Computed values

We ran LDA on Al<sub>3</sub>GaO<sub>6</sub> [Cm] ((010)-plane biaxial strain: +4.5%, cell clamped out of plane) and found that its computed bandgap energy is 2.73 eV. Experimentally, Al3GaO6 (alloy, R-3c) has a band gap of 7.88 eV (film, XPS energy-loss onset).
We ran r2SCAN+D3(BJ) on AlB<sub>7</sub>N<sub>8</sub> [P-6m2] and found that its computed bandgap energy is 2.99 eV.
We ran GLLB-SC on Li3VO4 [Pmn21] and found that its computed bandgap energy is 6.03 eV. When it is measured, the optical gap is 3.87 eV (single crystal, UV-visible transmission edge).
We ran TPSS on ZnHfO3 [R3c] and found that its computed bandgap energy is 3.57 eV.
We ran PBE on FePtPdNi [Pmmm] (-1.2% equibiaxial strain in (001)) and found that its computed bandgap energy is 0.00 eV.
We ran LDA on Sc<sub>2</sub>InAlN<sub>4</sub> [P2/m] (+0.75% axial strain in the [001] direction) and found that its computed bandgap energy is 1.32 eV.
We ran LDA on Y<sub>3</sub>AlN<sub>4</sub> [P3m1] and found that its computed bandgap energy is 1.61 eV.
When FeYAsS [P4/nmm] (AFM, alternating (100) planes) is calculated with PW91, the computed bandgap energy is 0.00 eV.
When PbSi<sub>7</sub> [R3m] is calculated with PBEsol, the computed bandgap energy is 0.00 eV.
We ran GW (G₀W₀@PBE) on ZrSSe [P3m1] (using the SnSSe cell parameters) and found that its computed bandgap energy is 1.30 eV. When ZrSSe (P-3m1) is measured, the band gap is 1.46 eV (single crystal, n-type, approximate).
We ran r2SCAN on CdSn2CuO4 [P4mm] (at 2 GPa) and found that its computed bandgap energy is 0.00 eV.
When InAl<sub>2</sub>PAs<sub>2</sub> [I-4m2] (at a pressure of 0.5 GPa) is calculated with GW (G₀W₀@PBEsol), the computed bandgap energy is 1.87 eV.